Ba2LuBiO6 [R-3] was studied in GGA-PBEsol, where its volume equals 15.4 Å3/atom.
GaAl5As4Sb2 [P3m1] was studied in revTPSS, where its volume equals 25.0 Å3/atom.
Sc3Rh2Pt [P4/mmm] (-2% (001) biaxial strain) was studied in PET-OMAD-S (machine-learned potential), where its volume equals 16.4 Å3/atom.
MgTiAg4 [Cmmm] was studied in HSE12, where its volume equals 17.2 Å3/atom.
Within r²SCAN, Sr4PBr5 [C2/m] is found to have a volume of 35.9 Å3/atom.
Within GFN1-xTB (tight binding), VPd7 [I4/mmm] (+2% (110) biaxial strain) is found to have a volume of 15.2 Å3/atom.
Within GGA-PBEsol, LuIn4 [P21/m] is found to have a volume of 23.7 Å3/atom.
Within r²SCAN+D3(BJ), C5H5FIN [P2_1/m] (at a pressure of 1.5 GPa) is found to have a volume of 12.0 Å3/atom.
LuHI2 [P6_3/mmc] was studied in r²SCAN+D3(BJ), where its volume equals 25.5 Å3/atom.
Within GGA-PBEsol, B6PBi3Sb2 [P3m1] is found to have a volume of 18.0 Å3/atom.
Within rev-vdW-DF2, SiSSe [P2_1/c] ([001] axis strained uniaxially by +2%) is found to have a volume of 25.1 Å3/atom.
Within r²SCAN, TaMo8 [I4/mmm] (+0.5% biaxial strain in the (100) plane) is found to have a volume of 16.0 Å3/atom.
Within PET-OMat-S (machine-learned potential), IrNi3Ge2Si2 [Pm] ([001] axis strained uniaxially by +1.2%) is found to have a volume of 13.6 Å3/atom.
Within r²SCAN, Sc4PSeS2 [Imma] (Imma ordering, 62% unlike pairs) is found to have a volume of 18.8 Å3/atom.
Within r²SCAN, Fe5Ni6Ge [C2/m] is found to have a volume of 11.3 Å3/atom.
Hg3STe2 [C2] (C2 ordering, 38% unlike pairs) was studied in r²SCAN, where its volume equals 30.8 Å3/atom.
Within r²SCAN, γ′-NbCo3 is found to have a volume of 11.7 Å3/atom.
LaPtAuCd2 [P4/nmm] was studied in GGA-PBEsol, where its volume equals 22.1 Å3/atom.
Within MACE-MPA-0 (machine-learned potential), NaSrGeNbO6 [F-43m] is found to have a volume of 12.0 Å3/atom.
Within r²SCAN-L, W3Al [P4/mmm] is found to have a volume of 15.7 Å3/atom.
Within GGA-PBEsol, MoWPt4 [C2/m] (+0.8% biaxial strain in the (100) plane) is found to have a volume of 15.1 Å3/atom.
Within PET-OMat-S (machine-learned potential), Ga2AlP3 [C222] is found to have a volume of 20.9 Å3/atom.
Within SevenNet-l3i5 (machine-learned potential), Ag6Si [R-3m] is found to have a volume of 17.7 Å3/atom.
B2 FeAl ([110] axis strained uniaxially by +1%) was studied in SevenNet-l3i5 (machine-learned potential), where its volume equals 11.9 Å3/atom. Measurements on unstrained FeAl (Pm-3m) find a volume of 12.32 Å³/atom (diffraction).